Simulation summary

Compound, Space group, Case, measured, Functional, Remark, Result
gamma-GaSe, R3m, +4.5% shear strain between [11-20] and [1-100], unstrained GaSe (R3m): band gap = 2.0 eV, evGW@r2SCAN, -, calculated energy band gap 2.24 eV
AgMn2GaTe4, I-42m, on the lattice of AgZn2GaTe4, -, DFT-r2SCAN, -, net spin moment 1.25 μB per atom
triclinic SnPbCl₄, "P1̄, #2", -, -, mBJ, -, calculated direct band gap 3.946 eV
BaHfP2, R-3m, -, -, PET-OMat-S (machine-learned potential), -, mean atomic volume 24.7 Å^3/atom
trigonal SrMgCu₂Ga₂, "P3̄m1, #164", -, -, DFT-PBEsol, -, "DOS near EF (about ±0.2 eV) 0.391 states/eV per atom; orientationally averaged unscreened plasma frequency 5.332 eV; Drude plasma frequency for light polarized in the basal plane 6.367 eV; ħω_p,c 2.058 eV; mean ρ0 × λ over crystal directions 13.39 10⁻¹⁶ Ω m²; in-plane ρλ product 9.669 10⁻¹⁶ Ω m²"
tetragonal Ca₂AgIn, "P4/mmm, #123", -, -, rev-vdW-DF2, -, formation enthalpy -0.41 eV atom⁻¹
wolframite-type ScTaO₄, -, -2% axial strain in the [010] direction, -, DFT-r2SCAN, -, total energy per atom referenced to zero strain 2.600 meV atom⁻¹; uniaxial stress (tension positive) -3.571 GPa
monoclinic La₆As₂Se₃S, "C2, #5", -, -, PET-OMat-S (machine-learned potential), without LO-TO splitting, ω_max(Γ) 217 cm⁻¹
tetragonal Mn₂FeCoAl₈, "I4/mmm, #139", -, -, MS0, doubtful, mean atomic volume 13.0 Å^3/atom
orthorhombic VW₂CN₂, "Amm2, #38", same cell size and shape as NbW₂CN₂, -, DFT-r2SCAN, -, DOS near EF (about ±0.2 eV) 0.397 states/eV per atom; orientationally averaged unscreened plasma frequency 4.040 eV; mean ρ0 × λ over crystal directions 12.73 10⁻¹⁶ Ω m²
hexagonal Sc₂Te, "P6₃/mmc, #194", -, -, PET-MAD-S 1.6 (machine-learned potential), -, formation enthalpy -0.75 eV atom⁻¹
monoclinic Rb₂ThAu₂Te₄, "C2/m, #12", -, -, DFT-r2SCAN, -, compression modulus 19 GPa